Within B1WC, Zn3Mo2O9 (space group P21/m) is found to have a computed largest Eg near the Fermi energy of 4.379 eV and a computed E_LUMO − E_HOMO of 4.379 eV.

Ga2InSe2Te (space group P3m1, no. 156) was studied in TM, where its computed largest Eg near the Fermi energy equals 0.412 eV and its computed E_LUMO − E_HOMO equals 0.412 eV.

The Cd_Zn[0] defect in ordered Cd0.5Zn0.5In2O4 (space group R3m, no. 160) (56 atoms/cell) was studied in PBEsol, where its computed largest Eg near the Fermi energy equals 0.344 eV and its computed E_LUMO − E_HOMO equals 0.344 eV.

TiSn2O6 (space group P42/mnm) was studied in SOGGA11, where its computed largest Eg near the Fermi energy equals 1.990 eV and its computed E_LUMO − E_HOMO equals 1.990 eV.

Within revTPSS, barium lanthanum copper telluride (BaLaCuTe3) (space group Pnma, no. 62) is found to have a computed largest Eg near the Fermi energy of 0.806 eV and a computed E_LUMO − E_HOMO of 0.806 eV.

RbNaS (space group P4/nmm) was studied in LAK, where its computed largest Eg near the Fermi energy equals 3.130 eV and its computed E_LUMO − E_HOMO equals 3.130 eV.

Within PBEsol0, the Ba_Mg defect in geikielite (magnesium metatitanate) (space group R-3, no. 148) (1/14 substitution) is found to have a computed largest Eg near the Fermi energy of 5.821 eV and a computed E_LUMO − E_HOMO of 5.821 eV. Experimentally, undoped MgTiO3 (geikielite, R-3) has a band gap of 3.7 eV.

Within HISS, rubidium potassium lanthanum iodide (RbK2LaI6) (space group R3, no. 146) is found to have a computed largest Eg near the Fermi energy of 5.139 eV and a computed E_LUMO − E_HOMO of 5.139 eV.

ordered Mg0.25Hg0.25Zn0.5Te (space group I-4, no. 82) was studied in r²SCAN, where its computed largest Eg near the Fermi energy equals 1.288 eV and its computed E_LUMO − E_HOMO equals 1.288 eV.

Within r2SCAN0, the Vac_Cu[0] defect in cesium copper tribromide (space group C222_1, no. 20) (40 atoms/cell) is found to have a computed largest Eg near the Fermi energy of 0.984 eV and a highest spin moment of any atom of 0.657 Bohr magnetons. As measured, undoped CsCuBr3 (orthorhombic, face-sharing octahedral dimers, C2221) has a band gap of 1.8 eV (powder, 300 K, diffuse reflectance UV-Vis).

The As_N defect in NNbO2Sr (space group P4mm, no. 99) (1/8 substitution) was studied in HSE06, where its computed largest Eg near the Fermi energy equals 2.072 eV and its computed E_LUMO − E_HOMO equals 2.072 eV. As measured, undoped NNbO2Sr (perovskite, I4/mcm) has a band gap of 1.8 eV (powder, UV-vis diffuse reflectance spectroscopy).

Within HSE06, the Cl_S defect in Cd5MgSTe5 (space group P3m1, no. 156) (1/4 substitution) is found to have a computed largest Eg near the Fermi energy of 1.128 eV and a computed E_LUMO − E_HOMO of 0.000 eV.

Within PBEsol, the I_S defect (site 2 of 7) in Ag4Ge2HgS7 (space group Cc, no. 9) (1/14 substitution) is found to have a computed largest Eg near the Fermi energy of 0.380 eV and a computed E_LUMO − E_HOMO of 0.000 eV.

The Te_Hg[0] defect (site 2 of 2) in ordered Mg0.25Hg0.75Te (space group Pmn2_1, no. 31) (32 atoms/cell) was studied in evGW0@PBEsol, where its computed largest Eg near the Fermi energy equals 0.644 eV and its computed E_LUMO − E_HOMO equals 0.644 eV.

Within r2SCANh, skippenite (Bi2Se2Te) is found to have a computed largest Eg near the Fermi energy of 1.462 eV and a computed E_LUMO − E_HOMO of 1.462 eV. In the lab, Bi2Se2Te (alloy, R-3m) shows a band gap of 0.25 eV (ARPES at 10-80 K).

Within revPBE0+SOC, P substituting for N (site 4 of 4) in Ta7NbN8 (space group C2) (1 in 24) (remark: doubtful) is found to have a computed largest Eg near the Fermi energy of 0.361 eV and a computed E_LUMO − E_HOMO of 0.361 eV.

The Ge_Te[0] defect (site 3 of 4) in ordered Sn0.25Ge0.75Te (space group Pm, no. 6) (32 atoms/cell) was studied in HSE06, where its computed largest Eg near the Fermi energy equals 0.330 eV and its computed E_LUMO − E_HOMO equals 0.000 eV.

The Vac_Sn[0] defect in a sheet of S3SeSnTi (36 atoms/cell) was studied in HSE06, where its computed largest Eg near the Fermi energy equals 0.798 eV and its computed E_LUMO − E_HOMO equals 0.798 eV.

Sb substituting for Pb (site 2 of 3) in Pb3TiO5 (space group P21) (1 in 12) was studied in HSE06, where its computed largest Eg near the Fermi energy equals 3.156 eV and its computed E_LUMO − E_HOMO equals 0.000 eV.

Within r²SCAN, beta-CCuNS (space group P6_3mc, no. 186) is found to have a computed largest Eg near the Fermi energy of 2.165 eV and a computed E_LUMO − E_HOMO of 2.165 eV. Measurements on it find a band gap of 3.6 eV.

The S_Se defect (site 1 of 4) in PSe4Y (space group P-1, no. 2) (1/16 substitution) was studied in HSE06+D3(BJ), where its computed largest Eg near the Fermi energy equals 2.077 eV and its computed E_LUMO − E_HOMO equals 2.077 eV.

Bi substituting for Te (6-fold site) in K2Te3 (space group Pnma) (1 in 24) was studied in HSE06, where its computed largest Eg near the Fermi energy equals 0.927 eV, its computed E_LUMO − E_HOMO equals 0.927 eV, its total magnetization of the cell equals 1 Bohr magnetons and its highest spin moment of any atom equals 0.334 Bohr magnetons.

The I_S defect (site 1 of 3) in ordered Mg0.75Hg0.25S (space group Pmn2_1, no. 31) (1/16 substitution) was studied in HSE06, where its computed largest Eg near the Fermi energy equals 2.490 eV and its computed E_LUMO − E_HOMO equals 0.000 eV.

A neutral Be-on-Te antisite in BeZnTe2 (space group P-4m2) (32-atom cell) was studied in HSE06, where its computed largest Eg near the Fermi energy equals 0.800 eV, its computed E_LUMO − E_HOMO equals 0.800 eV, its total magnetization of the cell equals 2 Bohr magnetons and its highest spin moment of any atom equals 0.435 Bohr magnetons.

K substituting for Na in Na2B2Se7 (space group P-1) (1 in 8) was studied in DD-RSH-CAM, where its computed largest Eg near the Fermi energy equals 2.917 eV and its computed E_LUMO − E_HOMO equals 2.917 eV.

FrRb2Ag3Sb2 (space group R-3m) was studied in revPBE0, where its computed largest Eg near the Fermi energy equals 2.465 eV and its computed E_LUMO − E_HOMO equals 2.465 eV.

Within r²SCAN, the Al_As[0] defect (site 1 of 4) in gallium aluminum arsenide (GaAl6As7) (space group I-4m2, no. 119) (28 atoms/cell) (remark: doubtful: the moment doesn't fit the electron count, so bands are partly filled on this k-mesh) is found to have a computed largest Eg near the Fermi energy of 0.383 eV and a computed E_LUMO − E_HOMO of 0.000 eV.

Within r2SCANh, the Sc_Ca defect in alpha-PbO2-type calcium chloride (1/8 substitution) (remark: doubtful: the cell isn't fully relaxed) is found to have a computed largest Eg near the Fermi energy of 4.802 eV, a computed E_LUMO − E_HOMO of 1.701 eV, a total magnetization of the cell of 1 Bohr magnetons and a highest spin moment of any atom of 0.767 Bohr magnetons. In experiments on undoped CaCl2 (Pnnm), the band gap is 10.5 eV (single crystal, XPS and quantum yield).

The O_S defect (site 1 of 2) in arsenic monosulfide (space group P2_12_12_1, no. 19) (1/16 substitution) was studied in r2SCAN+D3(BJ), where its computed largest Eg near the Fermi energy equals 1.884 eV and its computed E_LUMO − E_HOMO equals 1.884 eV. As measured, undoped AsS (realgar, P21/c) has an optical gap of 2.4 eV (photoconductivity).

tetragonal yttrium niobate was studied in B3LYP, where its computed largest Eg near the Fermi energy equals 5.864 eV and its computed E_LUMO − E_HOMO equals 5.864 eV. As measured, YNbO4 (monoclinic fergusonite, C2/c) has a band gap of 4.55 eV (powder, UV-vis diffuse reflectance).

Within HSE06, the Ga_Al[0] defect in gallium aluminum selenide (GaAlSe3) (space group R3c, no. 161) (30 atoms/cell) is found to have a computed largest Eg near the Fermi energy of 0.765 eV and a computed E_LUMO − E_HOMO of 0.765 eV.

Within HSE06+D3(BJ), CuP2O4H4 (space group P21/c) (remark: doubtful) is found to have a computed largest Eg near the Fermi energy of 4.223 eV.